Simulation summary

tetragonal CrIr [P4/mmm], same cell size and shape as VIr; r2SCAN; ⟨dNN⟩: 2.660 Å; mean distance d_avg of the 12 nearest atoms from the Cr site: 2.688 Å
orthorhombic Ti6MoAl5 [Cmmm]; vdW-DF-cx; N(E) within ~0.4 eV of EF: 0.925 states/eV per atom
orthorhombic Ta2SnTe4 [Imm2]; SOGGA; volume per atom: 26.9 Å³ per atom
cubic NbMn2Ga [Fm-3m]; PBEsol; volume per atom: 12.9 Å³ per atom
tetragonal Pb3SnSe2Te2 [P4/mmm], -1.5% [110] uniaxial strain; BLYP; volume per atom: 34.7 Å³ per atom
tetragonal CrPt4Au3 [I4/mmm], same cell size and shape as CrPt4Cu3; BEEF-vdW; magnetic moment per atom: 0.34 Bohr magnetons per atom
hexagonal FeN3O3Br [P63mc]; HSE06+D3 (remark: doubtful); conduction-band effective mass: 6.86 m_0
orthorhombic La3RuSn [Fmmm]; PET-OMat-S (machine-learned potential); wavenumber of the lowest-lying optical phonon at the Brillouin zone centre (negative if imaginary): 39.13 cm^-1
1T-VTe2 [P-3m1], +3% biaxial strain in the (0001) plane; rev-vdW-DF2; ΔE vs. the undeformed cell: 6.445 meV atom⁻¹; average of the two in-plane principal stresses (tension taken as positive): 1.399 GPa
monoclinic SiO2 [P21], +1.5% [100]/[010] shear strain; DD-PBE0; calculated minimum direct band gap: 10.30 eV; vs experimental value: unstrained SiO2 (P42/mnm): optical gap = 8.75 eV (single crystal, 290 K, optical absorption threshold)
Co2Pd2Pt3 [Imm2]; EAM (force field) (remark: without LO-TO splitting); highest-frequency Γ mode without LO–TO splitting: 233 cm^-1
trigonal RbNiO6I [P312]; PBEsol+U; volume per atom: 15.2 Å³ per atom
Ge2ZrSnO6 [P4/mmm]; HSE06; formation energy from the elements: -1.53 eV/atom
monoclinic HfAl2F8 [C2/m], same cell size and shape as HfGa2F8; PBEsol; hole conductivity effective mass (directional harmonic mean): 1.615 m_0; Hill-averaged shear modulus GH: 28.69 GPa; polycrystalline Young's modulus (Hill): 70.36 GPa; polycrystalline Poisson's ratio ν (Hill average): 0.226; isotropic aggregate VP: 4.469 km s⁻¹
cubic TaCoPtAl [F-43m]; MACE-MPA-0 (machine-learned potential) (remark: without LO-TO splitting); highest-frequency Γ mode without LO–TO splitting: 252 cm^-1
orthorhombic CaZnO2 [Pmmn]; HSE06; calculated minimum direct band gap: 4.556 eV; hole conductivity effective mass (directional harmonic mean): 0.853 m_0
orthorhombic Cu2Ag6In [Immm]; r2SCAN; formation energy from the elements: 0.06 eV/atom
monoclinic La2YCu3O6 [C2/m], +3% (001) biaxial strain; SevenNet-l3i5 (machine-learned potential); volume per atom: 17.8 Å³ per atom
triclinic C6H8B2Te4 [P-1], at 1 GPa; r2SCAN+D3(BJ); volume per atom: 15.0 Å³ per atom
GaBN2 [R3m]; PET-OMat-S (machine-learned potential); volume per atom: 8.8 Å³ per atom
hexagonal InS [P63/mmc]; LDA; conduction-band effective mass: 0.12 m_0; vs experimental value: InS (orthorhombic, Pnnm): electron mass = 0.4 m_e
Ti2W2CoPt3Si8 [C2/m]; PBEsol; min. Pt–1NN distance: 2.446 Å; longest center-to-vertex distance in the Pt coordination polyhedron: 2.533 Å
BaVO3 [Pm-3m], -1.5% uniaxial strain along [111]; MACE-MPA-0 (machine-learned potential); volume per atom: 12.8 Å³ per atom
HfPd4Al3 [R-3m], -3% biaxial strain in the (0001) plane; MS-B86bl; N(E) within ~0.2 eV of EF: 0.523 states/eV per atom